LuFeSi (space group Pnma) / DFT-PBEsol / electronic DOS in a window of about ±0.4 eV centered on the Fermi energy 0.985 states/eV per atom / G_VRH 66.82 GPa / isotropic Young's modulus in the Voigt–Reuss–Hill (VRH) scheme 173.0 GPa / Poisson's ratio (Hill) 0.295 / aggregate compressional wave velocity VP 4.944 km s⁻¹ / transverse elastic wave velocity in the polycrystal 2.667 km s⁻¹
Sc4SeS4 (space group C2/m, monoclinic) / PET-MAD-S 1.6 (machine-learned potential) / compression modulus 68 GPa
C4H12F4O2Se2Sn2 (space group P-1, triclinic), -1.2% strain applied along the [100] axis / rVV10 / mh* (harmonic average over directions) 2.663 m0 / E(ε) − E(0) 0.057 meV atom⁻¹ / axial stress under uniaxial loading (tensile positive) -0.133 GPa
CaSb4 (space group P21/c, monoclinic) / DFT-PBEsol / Debye temperature (elastic) 131.6 K
zinc-blende HgSe (space group F-43m, cubic), +1.5% shear, axes [001] and [110] / mBEEF / E(ε) − E(0) 0.478 meV atom⁻¹ / shear stress component 0.356 GPa
V6NiGe (space group Pm-3, cubic) / SevenNet-l3i5 (machine-learned potential) / mean atomic volume 13.2 Å3/atom
SbIn3S4Te2 (space group Cm, monoclinic), uniaxial strain ∥ [001]: +1.6%, transverse dimensions constant / DFT-HSE06 / calculated bandgap 2.33 eV
ZrMoCN (space group R3m, rhombohedral) / LAK / calculated bandgap 0.00 eV
InB5P3Sb3 (space group P3m1) / WC (remark: doubtful: it includes the strain energy of another functional's geometry) / formation energy per atom 0.09 eV atom⁻¹
Ca2ScNbO6 (space group P4/mmm, tetragonal) / DFT-PBEsol (remark: doubtful) / electron effective mass m* 0.41 m0
Ti3Ta2NbGe4 (space group Amm2, orthorhombic), -2% biaxial strain parallel to (001) / DFT-r2SCAN / maximum distance from Nb to its first-shell neighbors 2.726 Å / strain along the (001) plane normal 1.467 %
IrCuMgGa (space group I-4m2) / PET-MAD-S 1.6 (machine-learned potential) / formation energy per atom -0.37 eV atom⁻¹
Zr3TiSe8 (space group P-43m) / DFT-HSE06 (remark: doubtful) / electron effective mass m* 0.80 m0
SnGe4SSe4 (space group R3m, rhombohedral) / r²SCAN+rVV10 / formation energy per atom -0.24 eV atom⁻¹
NaB6C (space group Amm2, orthorhombic) / DD-r²SCANH / calculated Eg^dir 2.664 eV
alpha-tetrathiafulvalene (C6H4S4) / PET-OMAD-S+D3(BJ) (machine-learned potential) / mean atomic volume 12.3 Å3/atom [experiment: volume = 14.38 Å³/atom (290 K, diffraction)]